Computed values

Task: estimate the r2SCAN result for rhombohedral Ba3Sc4O9 (R-3) (remark: doubtful).
Answer: electron effective mass 2.01 m_e

Q: What does r²SCAN+rVV10 give for trigonal VMoSe3Te (P3m1)?
A: The volume is 22 Å³/atom.

Task: estimate the PBEsol result for orthorhombic ordered Hg0.25Zn0.75Te (Amm2).
Answer: lowest optical phonon at the zone centre (negative if imaginary) 22.25 cm⁻¹, mean lattice thermal conductivity at 300 K 3.364 W/(m K) and mean lattice thermal conductivity at 300 K with a single isotope of each element 3.418 W/(m K)

Task: estimate the BEEF-vdW result for tetragonal TiNbCN (P4/mmm) (at the lattice parameters of ZrNbCN).
Answer: calculated band gap 0.0 eV

Q: What does LDA give for monoclinic Sb3GaS4Te2 (Cm)?
A: The electron effective mass is 0.37 m_e.

Task: estimate the HSE06 result for rhombohedral ordered In0.5Al0.5P (R3m) (biaxially strained by +1% in the (11-20) plane).
Answer: calculated smallest direct gap 2.089 eV
In the lab, In0.5Al0.5P (zincblende random alloy, F-43m) shows a smallest direct gap of 2.6 eV (film, low-temperature optical absorption).

Q: What does PET-MAD-S 1.6 (machine-learned potential) give for monoclinic SrCa2PbTe3Se (Pm)?
A: The formation energy is -1.7 eV/atom.

Task: estimate the PBEsol result for rhombohedral Zr2V3Mn (R-3m).
Answer: volume 15 Å³/atom

Q: What does rVV10 give for trigonal ZrVI6 (P-31m) (under 2 GPa) (remark: not the ground state; without LO-TO splitting)?
A: The highest zone-center phonon is 220 cm-1.

Task: estimate the PBEsol+SOC result for tetragonal V2AgPd5 (I4/mmm) (remark: not the ground state).
Answer: density of states within about 0.2 eV of the Fermi level 1.191 states/eV per atom, largest spin moment on one atom 1.682 μB and largest orbital moment on one atom, in size 0.022 μB

Task: estimate the PBEsol result for tetragonal Hf3PbO8 (I-42m).
Answer: volume 11 Å³/atom

Q: What does mBEEF give for trigonal LaSc2NSe2 (P-3m1)?
A: The density of states within about 0.2 eV of the Fermi level is 0.401 states/eV per atom.

Q: What does PBEsol give for InAlS2 (I4/mcm)?
A: The density of states within about 0.2 eV of the Fermi level is 0.057 states/eV per atom, the shear modulus (Hill average) is 26.88 GPa, the Young's modulus (Hill average) is 66.00 GPa, the elastic constant C11 is 74.27 GPa, the elastic constant C12 is 24.50 GPa and the elastic constant C13 is 11.66 GPa.

Task: estimate the r²SCAN+rVV10 result for monoclinic GeCO2Cl (C2/m).
Answer: calculated smallest direct gap 2.803 eV

Q: What does PBEsol give for monoclinic Ti2Ag3 (C2/m) (remark: doubtful: two programs disagree under PBEsol)?
A: The density of states within about 0.2 eV of the Fermi level is 0.959 states/eV per atom and the largest spin moment on one atom is 0.869 μB.

Task: estimate the vdW-DF3-opt1 result for monoclinic In3GaAl2P4As2 (Cm).
Answer: calculated band gap 0.8 eV

Q: What does HSE06 give for tetragonal AgHg2BS4 (I-4)?
A: The calculated smallest direct gap is 1.311 eV.

Q: What does rVV10 give for monoclinic ordered GeTe0.5SSe0.5 (Cm)?
A: The volume is 30 Å³/atom.

Q: What does LDA+U give for rhombohedral Ag3VS3Se (R3m)?
A: The hole mass (harmonic mean over directions) is 0.612 m_e.

Task: estimate the mBEEF result for monoclinic BeCdSe2 (Cm).
Answer: calculated band gap 2.2 eV

Q: What does TM give for NiAs-type SnCu (biaxially strained by +2.4% in the (10-10) plane)?
A: The volume is 18 Å³/atom.
Experimentally, unstrained SnCu (P63/mmc) has a volume of 19.33 Å³/atom (diffraction).

Task: estimate the HISS result for Al7As5Sb2 (R3m).
Answer: calculated smallest direct gap 1.777 eV and hole mass (harmonic mean over directions) 0.311 m_e

Q: What does HISS give for tetragonal ZrNb2Mo3 (P4/mmm) (at the lattice parameters of TiNb2Mo3)?
A: The calculated band gap is 0.0 eV.

Q: What does HSE12s give for monoclinic ordered GeS0.2Se0.8 (C2/m)?
A: The volume is 22 Å³/atom.

Task: estimate the r²SCAN-L result for orthorhombic Au3SnBiSb (Cmcm).
Answer: formation energy 0.0 eV/atom

Task: estimate the mBEEF result for W2ZnSi3 (P4mm).
Answer: formation energy 0.0 eV/atom

Task: estimate the SOGGA result for orthorhombic W2VB4 (Immm).
Answer: volume 9 Å³/atom

Task: estimate the r²SCAN+SOC result for monoclinic SnSiGe5C (Cm).
Answer: energy of mixing from SnSi6C and SnGe6C in the Cm structure 14.70 meV/atom

Task: estimate the r2SCAN result for tetragonal MoAl (P4/nmm).
Answer: resistivity from phonons at 300 K (in the basal plane) 11.87 μΩ cm, resistivity from phonons at 300 K (along c) 27.54 μΩ cm, electron-phonon coupling constant λ 0.305 and electrons' mean free path at 300 K 9.501 nm

Q: What does r2SCAN give for MgZnTe2 (Pmc21) (+2.4% biaxial strain in the (100) plane)?
A: The energy relative to the unstrained cell is 8.693 meV/atom and the mean in-plane stress, positive in tension is 1.846 GPa.

Q: What does r2SCAN give for orthorhombic LaYGa2 (Amm2)?
A: The volume is 26 Å³/atom.

Task: estimate the PBEsol result for tetragonal RhCu2Al (P4/mmm) (remark: without LO-TO splitting).
Answer: highest zone-center phonon 308 cm-1